When monoclinic KAgAsCl6 (space group C2, monoclinic) is calculated with SevenNet-l3i5 (machine-learned potential) (remark: without LO-TO splitting), the highest-frequency Γ mode without LO–TO splitting is 249 1/cm.
When trigonal Cd2Mg2STe3 (space group P3m1, trigonal) is calculated with LDA+U, the volume is 30 Å^3/atom.
We ran BLYP on orthorhombic NbPt2 (space group Immm, orthorhombic) and found that its volume is 17 Å^3/atom. Experimentally, it has a volume of 15.60 Å³/atom (diffraction).
We ran HSE12s on rhombohedral Rb2KAu3Bi2 (space group R-3m, rhombohedral) and found that its lowest Γ-point phonon frequency excluding acoustic modes (imaginary reported as negative) is 13.69 1/cm.